| crystal | space group | system | functional | remark | result | experiment |
|---|---|---|---|---|---|---|
| RhIr3 | Cmmm | - | DFT (PBEsol) | - | density of states within about 0.2 eV of the Fermi level 1.030 states/eV per atom; mean Fermi velocity 6.059 10⁵ m/s; Drude plasma energy (mean over directions) 9.935 eV; resistivity times mean free path, ρλ (mean over directions) 3.777 10⁻¹⁶ Ω m² | - |
| HfIrRhSn | I-4m2 | - | DFT (PBEsol) | - | density of states within about 0.2 eV of the Fermi level 0.397 states/eV per atom; mean Fermi velocity 2.482 10⁵ m/s; shear modulus (Hill average) 77.86 GPa; Young's modulus (Hill average) 208.2 GPa; elastic constant C11 272.6 GPa; elastic constant C12 177.1 GPa | - |
| chalcostibite CuSbS2 | - | -1.6% uniaxial strain along [010] | MACE-MPA-0 (machine-learned potential) | - | lowest optical phonon at the zone centre (negative if imaginary) 31.42 cm⁻¹ | - |
| marcasite FeTe2 | Pnnm | at 4.5 GPa | DFT (r2SCAN) | - | volume 20 Å³/atom | FeTe2 (Pnnm) at ambient pressure: volume = 21.44 Å³/atom (diffraction) |
| MgAu2Se4 | I41/a | - | hybrid DFT (HSE06) | - | calculated band gap 0.7 eV | - |
| GaAl5P3As3 | Pmm2 | - | mTASK | - | mean electron effective mass 0.31 m_e | - |
| Zr2AgZn | P4/mmm | - | DFT (PBEsol) | - | density of states within about 0.2 eV of the Fermi level 0.962 states/eV per atom; mean Fermi velocity 3.529 10⁵ m/s | - |
| Sn7C | P-43m | - | DFT (LDA) | - | density of states within about 0.4 eV of the Fermi level 0.357 states/eV per atom; energy of mixing from C and Sn in the Fd-3m structure 406.5 meV/atom | - |
| MgZn3Se4 | Pm | - | MACE-MPA-0 (machine-learned potential) | - | bulk modulus 53 GPa | - |
| B2 CoAl | Pm-3m | +2.4% shear strain between [110] and [001] | hybrid DFT (HSE06) | without LO-TO splitting | highest zone-center phonon frequency 360 cm-1 | - |
| Ba2Ga3Si | P6/mmm | -3% biaxial strain in the (11-20) plane | DFT (PBEsol) | - | density of states within about 0.4 eV of the Fermi level 0.521 states/eV per atom; energy relative to the unstrained cell 16.75 meV/atom; mean in-plane stress, positive in tension -3.514 GPa | - |
| Nb2W3Cr4 | P-3m1 | - | DFT (r2SCAN) | - | calculated band gap 0.0 eV | - |
| CGe2Si5 | I-42m | - | PET-MAD-S 1.6 (machine-learned potential) | - | formation energy 0.1 eV/atom | - |
| GaScO3 | R3c | - | DFT (LDA) | doubtful: it includes the strain energy of another functional's geometry | formation energy -3.1 eV/atom | - |
| NbWS4 | P2/m | - | rVV10 | - | density of states within about 0.2 eV of the Fermi level 0.555 states/eV per atom; shear modulus (Hill average) 25.38 GPa; Young's modulus (Hill average) 64.85 GPa; Poisson's ratio (Hill average) 0.278 | - |
| ordered Mg0.25Cd0.75S0.25Te0.75 | R3m | - | r2SCAN+D4 | - | volume 32 Å³/atom | - |